{"formula": "rhombohedral Mg3Cd4S2Se5", "sg": "R3m, no. 160", "case": "+2.4% (11-20) biaxial strain", "xc": "HSE06", "lattice parameter c [Å]": 68.76, "volumetric mass density [g/cc]": 5.358, "shortest S–neighbor distance in the first coordination shell [Å]": 2.664, "distance from sulfur to the furthest atom in its first coordination sphere [Å]": 2.850, "out-of-plane strain ε_⊥ for the (11-20) orientation [%]": -1.669}
{"formula": "trigonal Cu2MgBaP2", "sg": "P-3m1, no. 164", "case": "+1.5% (10-10) biaxial strain", "xc": "r2SCAN", "lattice parameter c [Å]": 7.944, "volumetric mass density [g/cc]": 5.093, "average nearest-neighbor distance ⟨d_NN⟩ [Å]": 2.572, "shortest Cu–neighbor distance in the first coordination shell [Å]": 2.352, "distance from copper to the furthest atom in its first coordination sphere [Å]": 2.375, "out-of-plane strain ε_⊥ for the (10-10) orientation [%]": -0.991}
{"formula": "rhombohedral Bi2Se3", "sg": "R-3m, no. 166", "case": "+1% uniaxial deformation along [11-20]", "xc": "HSE06+D3", "lattice parameter c [Å]": 29.42, "volumetric mass density [g/cc]": 7.439, "average nearest-neighbor distance ⟨d_NN⟩ [Å]": 2.883, "shortest Se–neighbor distance in the first coordination shell [Å]": 2.837, "distance from selenium to the furthest atom in its first coordination sphere [Å]": 3.072, "mean lateral strain ε_lat [%]": -0.282, "measured": "unstrained Bi2Se3 (R-3m): a = 4.14, c = 28.59 Å; unstrained Bi2Se3 (hexagonal, R-3m): density 7.5 g/cm³ (298 K)"}
{"formula": "GaTeS", "sg": "P21/c", "xc": "r2SCAN", "remark": "doubtful: two programs disagree under PBEsol", "lattice parameter c [Å]": 7.698}
{"formula": "rhombohedral HgO", "sg": "R3m, no. 160", "xc": "r2SCAN", "remark": "doubtful: two programs disagree under PBEsol", "lattice parameter c [Å]": 25.21}
{"formula": "tetragonal Al5NiCo2", "sg": "I4mm, no. 107", "case": "+2.4% uniaxial deformation along [100]", "xc": "r2SCAN", "lattice parameter c [Å]": 11.96, "volumetric mass density [g/cc]": 5.225, "average nearest-neighbor distance ⟨d_NN⟩ [Å]": 2.475, "shortest Co–neighbor distance in the first coordination shell [Å]": 2.441, "distance from cobalt to the furthest atom in its first coordination sphere [Å]": 2.996, "mean lateral strain ε_lat [%]": -1.028}
{"formula": "rhombohedral Ag2TeCl6", "sg": "R-3, no. 148", "case": "-1% (11-20) biaxial strain", "xc": "r²SCAN+D3(BJ)", "lattice parameter c [Å]": 16.88, "volumetric mass density [g/cc]": 4.159, "average nearest-neighbor distance ⟨d_NN⟩ [Å]": 2.576, "shortest Cl–neighbor distance in the first coordination shell [Å]": 2.556, "out-of-plane strain ε_⊥ for the (11-20) orientation [%]": 0.894}
{"formula": "rhombohedral W5Nb2", "sg": "R-3m, no. 166", "case": "-2% (11-20) biaxial strain", "xc": "r2SCAN", "lattice parameter c [Å]": 19.08, "volumetric mass density [g/cc]": 16.28, "average nearest-neighbor distance ⟨d_NN⟩ [Å]": 2.692, "shortest Nb–neighbor distance in the first coordination shell [Å]": 2.718, "distance from niobium to the furthest atom in its first coordination sphere [Å]": 2.800, "out-of-plane strain ε_⊥ for the (11-20) orientation [%]": 1.929}
{"formula": "tetragonal ZrS", "sg": "P4/nmm, no. 129", "case": "-2% uniaxial deformation along [100]", "xc": "r2SCAN", "lattice parameter c [Å]": 5.584, "volumetric mass density [g/cc]": 5.701, "average nearest-neighbor distance ⟨d_NN⟩ [Å]": 2.618, "shortest Zr–neighbor distance in the first coordination shell [Å]": 2.618, "distance from zirconium to the furthest atom in its first coordination sphere [Å]": 2.885, "mean lateral strain ε_lat [%]": 0.886, "measured": "unstrained ZrS (tetragonal, P4/nmm): a = 3.55, c = 6.31 Å"}
{"formula": "tetragonal Ta4N5", "sg": "I4/m, no. 87", "case": "-3% (100) biaxial strain", "xc": "r2SCAN", "lattice parameter c [Å]": 4.144, "volumetric mass density [g/cc]": 13.60, "average nearest-neighbor distance ⟨d_NN⟩ [Å]": 2.067, "shortest Ta–neighbor distance in the first coordination shell [Å]": 2.042, "distance from tantalum to the furthest atom in its first coordination sphere [Å]": 2.242, "out-of-plane strain ε_⊥ for the (100) orientation [%]": 2.023, "measured": "unstrained Ta4N5 (tetragonal, I4/m): a = 6.84, c = 4.241 Å"}
{"formula": "CdGa4As4Se", "sg": "R3m", "case": "+1% uniaxial strain along [11-20]", "xc": "HSE06", "lattice parameter c [Å]": 50.37, "volumetric mass density [g/cc]": 5.327, "average nearest-neighbor distance ⟨d_NN⟩ [Å]": 2.472, "shortest Ga–neighbor distance in the first coordination shell [Å]": 2.430, "distance from gallium to the furthest atom in its first coordination sphere [Å]": 2.478, "mean lateral strain ε_lat [%]": -0.284}
{"formula": "hexagonal RuBaO3", "sg": "P6_3mc, no. 186", "case": "+3% (10-10) biaxial strain", "xc": "r2SCAN", "lattice parameter c [Å]": 5.227, "volumetric mass density [g/cc]": 6.258, "average nearest-neighbor distance ⟨d_NN⟩ [Å]": 2.148, "shortest O–neighbor distance in the first coordination shell [Å]": 1.995, "distance from oxygen to the furthest atom in its first coordination sphere [Å]": 2.029, "out-of-plane strain ε_⊥ for the (10-10) orientation [%]": -1.515}
{"formula": "monoclinic C2H12F6N2Si", "sg": "C2/c, no. 15", "xc": "r²SCAN+D3(BJ)", "remark": "doubtful: two programs disagree under rVV10", "lattice parameter c [Å]": 9.169}
{"formula": "rhombohedral Ag3TeO3F3", "sg": "R3, no. 146", "xc": "r2SCAN", "remark": "doubtful", "lattice parameter c [Å]": 13.82}
{"formula": "NbRu2Ni", "sg": "P4/mmm", "case": "-2.4% biaxial strain in the (100) plane", "xc": "r2SCAN", "lattice parameter c [Å]": 3.634, "volumetric mass density [g/cc]": 10.98, "average nearest-neighbor distance ⟨d_NN⟩ [Å]": 2.609, "shortest Ru–neighbor distance in the first coordination shell [Å]": 2.609, "distance from ruthenium to the furthest atom in its first coordination sphere [Å]": 2.715, "out-of-plane strain ε_⊥ for the (100) orientation [%]": 2.390}
{"formula": "tetragonal Al3Ni2Co3Ti2", "sg": "P4mm, no. 99", "case": "+3% uniaxial deformation along [100]", "xc": "PBEsol", "lattice parameter c [Å]": 14.65, "volumetric mass density [g/cc]": 6.481, "average nearest-neighbor distance ⟨d_NN⟩ [Å]": 2.487, "shortest Ni–neighbor distance in the first coordination shell [Å]": 2.476, "distance from nickel to the furthest atom in its first coordination sphere [Å]": 2.920, "mean lateral strain ε_lat [%]": -1.125}
{"formula": "hexagonal AlMo4GeC2", "sg": "P-6m2, no. 187", "case": "-1.2% (10-10) biaxial strain", "xc": "r2SCAN", "lattice parameter c [Å]": 12.84, "volumetric mass density [g/cc]": 8.043, "average nearest-neighbor distance ⟨d_NN⟩ [Å]": 2.257, "shortest Mo–neighbor distance in the first coordination shell [Å]": 2.099, "distance from molybdenum to the furthest atom in its first coordination sphere [Å]": 2.137, "out-of-plane strain ε_⊥ for the (10-10) orientation [%]": 1.061}
{"formula": "tetragonal Cu2SrO2", "sg": "I4_1/amd, no. 141", "case": "-2% (100) biaxial strain", "xc": "HSE06", "lattice parameter c [Å]": 9.637, "volumetric mass density [g/cc]": 5.610, "average nearest-neighbor distance ⟨d_NN⟩ [Å]": 1.944, "shortest O–neighbor distance in the first coordination shell [Å]": 1.827, "distance from oxygen to the furthest atom in its first coordination sphere [Å]": 1.841, "out-of-plane strain ε_⊥ for the (100) orientation [%]": 2.261, "measured": "unstrained Cu2SrO2 (I41/amd): a = 5.48, c = 9.82 Å, density 5.51 g/cm³ (single crystal, direct density measurement)"}
{"formula": "rhombohedral ReHgF6", "sg": "R-3, no. 148", "xc": "PBEsol", "remark": "doubtful", "lattice parameter c [Å]": 16.47}
{"formula": "IrCu5", "sg": "R32", "case": "-0.75% biaxial strain in the (10-10) plane", "xc": "r2SCAN", "lattice parameter c [Å]": 12.57, "volumetric mass density [g/cc]": 11.77, "average nearest-neighbor distance ⟨d_NN⟩ [Å]": 2.556, "shortest Ir–neighbor distance in the first coordination shell [Å]": 2.562, "distance from iridium to the furthest atom in its first coordination sphere [Å]": 2.585, "out-of-plane strain ε_⊥ for the (10-10) orientation [%]": 0.831}
{"formula": "NbVI6", "sg": "P-31m", "case": "-0.75% uniaxial strain along [11-20]", "xc": "r²SCAN+D3(BJ)", "lattice parameter c [Å]": 6.523, "volumetric mass density [g/cc]": 5.240, "average nearest-neighbor distance ⟨d_NN⟩ [Å]": 2.799, "shortest Nb–neighbor distance in the first coordination shell [Å]": 2.796, "distance from niobium to the furthest atom in its first coordination sphere [Å]": 2.799, "mean lateral strain ε_lat [%]": 0.123}
{"formula": "orthorhombic Cu8AuPd5", "sg": "Amm2, no. 38", "xc": "r2SCAN", "remark": "doubtful: two programs disagree under PBEsol", "lattice parameter c [Å]": 22.60}
{"formula": "tetragonal Mo2B", "case": "+3% (100) biaxial strain", "xc": "r2SCAN", "lattice parameter c [Å]": 4.900, "volumetric mass density [g/cc]": 8.874, "average nearest-neighbor distance ⟨d_NN⟩ [Å]": 2.384, "shortest Mo–neighbor distance in the first coordination shell [Å]": 2.384, "distance from molybdenum to the furthest atom in its first coordination sphere [Å]": 3.141, "out-of-plane strain ε_⊥ for the (100) orientation [%]": -2.186, "measured": "unstrained Mo2B (CuAl2 type, I4/mcm): a = 5.547, c = 4.74 Å; unstrained Mo2B (I4/mcm): density 9.1 g/cm³"}
{"formula": "rhombohedral Co3MoSi4", "sg": "R3, no. 146", "case": "+1.5% (10-10) biaxial strain", "xc": "r2SCAN", "lattice parameter c [Å]": 8.138, "volumetric mass density [g/cc]": 6.673, "average nearest-neighbor distance ⟨d_NN⟩ [Å]": 2.313, "shortest Mo–neighbor distance in the first coordination shell [Å]": 2.405, "distance from molybdenum to the furthest atom in its first coordination sphere [Å]": 2.849, "out-of-plane strain ε_⊥ for the (10-10) orientation [%]": -1.170}